DFT results

Calculations on AgLiCdSiS4 (#82) with GW (G0W0@HSE06) yield a calculated direct band gap of 3.638 eV.
Calculations on ordered Mo0.5W0.5N2 (#187) ((11-20) in-plane biaxial strain of +3%) with r²SCAN yield a cell volume per atom of 9.9 Å3/atom.
With PET-OMat-S (machine-learned potential), we obtain for Sc4PtAuAg6 (#107) (remark: without LO-TO splitting) an ω_max(Γ) of 228 cm^-1.
Calculations on Pt2Si3 (P63/mmc) (+3% biaxial strain in the (10-10) plane, other dimensions held) with MS1 yield a D(E) averaged from about 0.2 eV below to about 0.2 eV above E_F of 0.308 states/eV per atom, an E_strain of 35.04 meV per atom and a mean in-plane stress σ_∥ (positive = tensile) of 10.97 GPa.
With r²SCAN, we obtain for MnFeCo4Ga2 (#160) ((11-20) in-plane biaxial strain of +1.2%) a D(E) averaged from about 0.4 eV below to about 0.4 eV above E_F of 0.652 states/eV per atom, a spin polarization ratio near the Fermi energy of -23.37 %, a largest on-site spin moment of 3.258 μ_B, an E_strain of 3.913 meV per atom and a mean in-plane stress σ_∥ (positive = tensile) of 4.392 GPa.
With r²SCAN, we obtain for Cs3AuGe4 (#59) (-0.5% uniaxial strain parallel to [010]) an E_strain of 0.112 meV per atom and a σ (uniaxial, tension positive) of -0.113 GPa.
With r²SCAN, we obtain for Sr4Bi2Se (#139) a directional harmonic mean hole mass ⟨1/m_h*⟩⁻¹ of 0.207 mₑ.
Calculations on Mg3Cd2Zn3Se8 (Cm) (at 12 GPa) with GGA-PBEsol yield a length of lattice vector a of 26.96 Å, a unit-cell parameter b of 3.896 Å, a length of lattice vector c of 6.780 Å, a ρ of 5.423 g/cc, a mean NN distance of 2.379 Å and a mean distance between the selenium site and the 4 closest atoms of 2.414 Å.
Calculations on RhCo6Al (P-6m2) with PBEsol+DMFT yield a largest local d moment surviving at long times in the paramagnet of 0.606 μ_B, a largest instantaneous d-shell magnetic moment of 1.568 μ_B and a quasiparticle mass enhancement of 1.923.
Calculations on MgInSnPb (#99) with r²SCAN (remark: doubtful) yield a Fermi-surface average of v_F of 10.73 10⁵ m/s.
Calculations on BeCd6Se7 (R3) with r²SCAN yield a θ_D^el of 205.3 K.
Calculations on HfS3 (#11) (+0.5% uniaxial strain parallel to [010]) with r2SCAN+D3(BJ) yield a calculated direct band gap of 1.526 eV. Experimentally, HfS3 (monoclinic ZrSe3-type, P21/m) has a smallest direct gap of 2.3 eV (nanostructure, UV-vis-NIR absorption).
Calculations on CeCuHf2N4 (#63) (under biaxial strain of +2.4% in the (001) plane, other dimensions fixed) with r²SCAN (remark: doubtful: the cell isn't fully relaxed) yield a magnetic moment of 0.10 μB per atom.
With GGA-PBEsol, we obtain for Ru9Al (#187) a ρ of 11.65 g/cc, a mean NN distance of 2.618 Å, a length of lattice vector a of 2.707 Å, a length of lattice vector c of 21.05 Å and a mean distance between the aluminum site and the 12 closest atoms of 2.659 Å.
With MACE-MPA-0 (machine-learned potential), we obtain for Sr2NiAuAl4 (#38) a Voigt–Reuss–Hill shear modulus of 34.27 GPa, a Hill Young's modulus E_H of 85.54 GPa, a ν (Hill average) of 0.248, a longitudinal wave speed c_L in a polycrystal of 4.487 km/s, a polycrystalline transverse sound velocity of 2.597 km/s and a θ_D^el of 306.2 K.
Calculations on PbSb2O6 (#51) with BLYP yield a calculated direct band gap of 1.988 eV.
Calculations on Ca2PtAu (#38) with vdW-DF2 yield a calculated band-gap energy of 0.00 eV.
Calculations on BiAsS3 (R3m) with LDA yield a directional harmonic mean hole mass ⟨1/m_h*⟩⁻¹ of 0.873 mₑ.
With r²SCAN, we obtain for Pt3S3TeSe2 (#8) (under biaxial strain of +1.6% in the (001) plane, other dimensions fixed) a D(E) averaged from about 0.2 eV below to about 0.2 eV above E_F of 0.119 states/eV per atom.
With PBE0, we obtain for ordered Mg0.75Zn0.25S0.75Te0.25 (#6) a calculated band-gap energy of 3.56 eV.
With AM05, we obtain for Pt2NiZn (#139) (opposite spins on successive (110) layers) (remark: doubtful: it includes the strain energy of another functional's geometry) an E − E(FM start) of 4.50 meV per Ni atom.
Calculations on ordered Ge0.5Si0.5O2 (#109) ((001) in-plane biaxial strain of -1.5%) with r²SCAN yield a cell volume per atom of 8.4 Å3/atom.
Calculations on TeAsCl (#156) with PBEsol+D3(BJ) yield a B_0 of 42 GPa.
Calculations on TiVSn2S8 (P-3m1) (-3.6% biaxial strain in the (0001) plane, other dimensions held) with HSE06+D3(BJ) yield a magnetic moment of 0.08 μB per atom.
With PBEsol+DMFT, we obtain for Zr3Rh2Pt (#123) a calculated band-gap energy of 0.00 eV.
Calculations on NiPd3Au3Al (C222) with SevenNet-0 (machine-learned potential) (remark: doubtful: it relaxed to a cell whose proportions differ from the given one's by over 8%) yield an E_f of -0.32 eV atom⁻¹.
With rev-vdW-DF2, we obtain for ZrPt2Se6 (C2/m) (+2.4% biaxial strain in the (001) plane, other dimensions held) (remark: doubtful: the gap is so narrow that the bands may be inverted) a directional harmonic mean hole mass ⟨1/m_h*⟩⁻¹ of 0.619 mₑ.
With GGA-PBEsol, we obtain for MnZn2InN (#123) an E_f of 0.20 eV atom⁻¹.
With HSE, we obtain for VSe (#194) (uniaxially strained by +2.4% along [1-100], zero transverse strain) (remark: not the ground state) a largest on-site spin moment of 2.744 μ_B.
With mBEEF, we obtain for AgAlGeSe4 (I-4) a cell volume per atom of 26.2 Å3/atom.
Calculations on CePt (#63) (+1.2% uniaxial strain parallel to [100]) with r²SCAN yield a magnetic moment of 0.47 μB per atom.
Calculations on V4Pd5Pt3 (#5) ((001) in-plane biaxial strain of +3%) with r²SCAN yield a maximum distance from V to its first-shell neighbors of 2.950 Å and a perpendicular strain ε_⊥ along the (001) normal of -3.333 %.